HSE06 predicts that Zn substituting for Ta in B-Ta2O5 (space group C2/c) (1 in 12) has a theoretical largest energy gap near the Fermi level of 2.262 eV, a theoretical energy gap between occupied and unoccupied states of 2.069 eV, a total spin moment per cell of 3 μB and a largest single-site spin moment (m_max) of 1.383 μB. In experiments on undoped Ta2O5 (phase not stated), the band gap is 3.85 eV (crystalline).
HSE06 gives a neutral F interstitial (Fᵢ) in RbClF (space group I4/mmm) (supercell size: 30 atoms) a theoretical largest energy gap near the Fermi level of 3.789 eV, a theoretical energy gap between occupied and unoccupied states of 0.823 eV, a total spin moment per cell of 1 μB and a largest single-site spin moment (m_max) of 0.640 μB.
HSE06 predicts that a neutral Te vacancy defect (v_Te) (site 5 of 6) in Mg₃Cd₂HgTe₆ (space group Cm) (supercell size: 36 atoms) has a theoretical largest energy gap near the Fermi level of 2.077 eV and a theoretical energy gap between occupied and unoccupied states of 2.077 eV.
HSE06 gives Cd₄SSe₃ (space group Pmm2) a theoretical largest energy gap near the Fermi level of 1.578 eV and a theoretical energy gap between occupied and unoccupied states of 1.578 eV.
GW (G₀W₀@r²SCAN) predicts that KIrS₂ (space group R-3m) has a theoretical largest energy gap near the Fermi level of 2.102 eV and a theoretical energy gap between occupied and unoccupied states of 2.102 eV.
HSE06 predicts that a neutral Cl vacancy defect (Va_Cl) in CsInVCl₆ (space group P312) (supercell size: 27 atoms) (remark: not the ground state) has a theoretical largest energy gap near the Fermi level of 1.674 eV, a theoretical energy gap between occupied and unoccupied states of 0.684 eV, a total spin moment per cell of 8 μB and a largest single-site spin moment (m_max) of 2.481 μB.
HSE06 predicts that Ge substituting for Sb (site 2 of 2) in InAl4P3Sb2 (space group Cm) (1 in 6) has a theoretical largest energy gap near the Fermi level of 1.068 eV and a theoretical energy gap between occupied and unoccupied states of 0.000 eV.
PBEsol gives substitutional Pb on the In site (Pb_In) (site 1 of 3) in Sc₅In₃N₈ (space group R3m) (substitution level 1/9) a theoretical largest energy gap near the Fermi level of 0.471 eV and a theoretical energy gap between occupied and unoccupied states of 0.000 eV.
HISS gives a neutral Bi vacancy defect (v_Bi) in Ga₂BiSbO₈ (space group Cmmm) (supercell size: 48 atoms) (remark: doubtful: the result may have an error that comes from the set-up or the analysis) a theoretical largest energy gap near the Fermi level of 1.714 eV.
HSE06 gives Ge6STe5 (space group P1) a theoretical largest energy gap near the Fermi level of 0.554 eV and a theoretical energy gap between occupied and unoccupied states of 0.554 eV.
HSE06 gives substitutional Sn on the P site (Sn_P) in lithium zinc orthophosphate (LiZnPO₄) (space group I-4) (substitution level 1/5) a theoretical largest energy gap near the Fermi level of 4.178 eV, a theoretical energy gap between occupied and unoccupied states of 0.219 eV, a total spin moment per cell of 1 μB and a largest single-site spin moment (m_max) of 0.211 μB.
HSE06 gives substitutional Ir on the Sn site (Ir_Sn) in stannite copper cadmium tin sulphide (space group I-42m) (substitution level 1/4) a theoretical largest energy gap near the Fermi level of 0.940 eV and a theoretical energy gap between occupied and unoccupied states of 0.000 eV. Measurements on undoped Cu2CdSnS4 (tetragonal, I-42m) find a band gap of 1.39 eV.
GW (G₀W₀@r²SCAN) gives Ga₃Al₄N₇ (space group Cm) a theoretical largest energy gap near the Fermi level of 4.512 eV and a theoretical energy gap between occupied and unoccupied states of 4.512 eV.
rev-vdW-DF2 gives CdZn₂Te₃ (space group C222₁) a theoretical largest energy gap near the Fermi level of 0.843 eV and a theoretical energy gap between occupied and unoccupied states of 0.843 eV.
r²SCAN+D3(BJ)-ATM gives substitutional C on the N site (C_N) (site 1 of 5) in Ga₃Al₃N₅P (space group Cm) (substitution level 1/15) a theoretical largest energy gap near the Fermi level of 0.584 eV and a theoretical energy gap between occupied and unoccupied states of 0.000 eV.
HSE06 predicts that substitutional Bi on the Se site (Bi_Se) (4-fold site) in Sr₂SnSe₄ (space group Ama2) (substitution level 1/16) has a theoretical largest energy gap near the Fermi level of 1.004 eV, a theoretical energy gap between occupied and unoccupied states of 1.004 eV, a total spin moment per cell of 1 μB and a largest single-site spin moment (m_max) of 0.348 μB.
revM11 gives substitutional Hg on the Al site (Hg_Al) (site 4 of 5) in InAl₅As₄Sb₂ (space group P3m1) (substitution level 1/20) (remark: doubtful) a theoretical largest energy gap near the Fermi level of 1.667 eV, a total spin moment per cell of 0.000 μB and a largest single-site spin moment (m_max) of 0.000 μB.
DD-PBE0 predicts that KTlCl₂ (space group R-3m) has a theoretical largest energy gap near the Fermi level of 6.084 eV and a theoretical energy gap between occupied and unoccupied states of 6.084 eV.
HSE06 predicts that wurtzite gallium monophosphide has a theoretical largest energy gap near the Fermi level of 2.252 eV and a theoretical energy gap between occupied and unoccupied states of 2.252 eV. In the lab, GaP (P63mc) shows a band gap of 2.19 eV (nanostructure, film, 10 K, photoluminescence excitation).
LDA gives Bi substituting for Si in ZrSiO4 (space group I41/amd) (1 in 8) a theoretical largest energy gap near the Fermi level of 2.517 eV and a theoretical energy gap between occupied and unoccupied states of 0.268 eV. When undoped ZrSiO4 (body-centred tetragonal, I41/amd) is measured, the band gap is 6.5 eV (approximate experimental value).
LDA gives substitutional Sb on the As site (Sb_As) (site 2 of 2) in orpiment (diarsenic trisulfide) (substitution level 1/16) a theoretical largest energy gap near the Fermi level of 1.657 eV and a theoretical energy gap between occupied and unoccupied states of 1.657 eV. In experiments on undoped As2S3 (monoclinic, P21/c), the band gap is 2.5 eV.
DD-RSH-CAM predicts that BaMgLa₂O₅ (space group Immm) has a theoretical largest energy gap near the Fermi level of 5.280 eV and a theoretical energy gap between occupied and unoccupied states of 5.280 eV.
HSE06 predicts that substitutional Mn on the Hf site (Mn_Hf) in Th3P4-type trihafnium tetranitride (substitution level 1/12) (remark: doubtful: the moment doesn't fit the electron count, so bands are partly filled on this k-mesh) has a theoretical largest energy gap near the Fermi level of 0.684 eV, a theoretical energy gap between occupied and unoccupied states of 0.000 eV, a total spin moment per cell of 3.75 μB and a largest single-site spin moment (m_max) of 3.627 μB. Experimentally, undoped Hf3N4 (cubic Th3P4 type, I-43d) has a band gap of 1.8 eV (nearly direct; spectroscopy combined with theory, soft X-ray spectroscopy).
r²SCAN+D4 gives substitutional Se on the Te site (Se_Te) (3-fold site) in BiTeO₄ (space group P1) (substitution level 1/8) a theoretical largest energy gap near the Fermi level of 3.083 eV and a theoretical energy gap between occupied and unoccupied states of 3.083 eV.